{"formula": "ordered Si0.5Ge0.5(0001) surface", "sg": "#187", "case": "slab thickness 6.5 Å, H-passivated", "experiment": "Si0.5Ge0.5 (alloy, amorphous): optical gap = 1.43 eV (film, hydrogenated a-Si,Ge:H, about 50 at.% Ge, magnetron sputtered, Tauc plot)", "xc": "HSE06@PBE", "calculated E_gap [eV]": 1.68}
{"formula": "Cd2ZnS2Se(100) surface", "sg": "#44", "case": "6.1 Å thick", "xc": "PBEsol+D3(BJ)", "calculated E_gap [eV]": 1.79}
{"formula": "Ga2AlAs3(010) surface", "sg": "#8", "case": "6.0 Å thick", "xc": "HSE06@PBE", "calculated E_gap [eV]": 0.81}
{"formula": "Sb2SeTe2", "sg": "#160", "case": "atomically thin sheet, 2-layer slab", "experiment": "bulk Sb2SeTe2 (alloy, R-3m): band gap = 0.38 eV (4.2 K, infrared transmission)", "xc": "DFT (LDA)", "calculated E_gap [eV]": 0.36}